Compound  Symmetry  System  Theory  Result  measured
hexagonal SnCuHf  P6₃mc  -  r²SCAN  unit-cell parameter a 4.446 Å; c 6.431 Å  a = 4.437, c = 6.387 Å (polycrystal, powder X-ray diffraction)
rhombohedral CrMo₂VO₆  R3  tungsten substituting for chromium (W_Cr), 1 in 4  GGA-PBEsol  unit-cell parameter a 4.621 Å; c 15.82 Å; average bond length at the dopant site (6 nearest neighbors) 2.053 Å; atomic volume change ΔΩ/Ω0 1.304 %  -
monoclinic Sc₂SrTe₄  P2₁/m  barium substituting for strontium (Ba_Sr), 1 in 4  r²SCAN  unit-cell parameter a 4.296 Å; lattice parameter b 14.70 Å; c 7.312 Å; average bond length at the dopant site (6 nearest neighbors) 3.428 Å; atomic volume change ΔΩ/Ω0 0.997 %  -
tetragonal Cd₂BeSeTe₂  I4̄m2  -  HSE06  unit-cell parameter a 4.271 Å; c 18.81 Å; mass per unit volume 5.500 g cm⁻³; ⟨dNN⟩ 2.579 Å; shortest interatomic distance 2.502 Å  -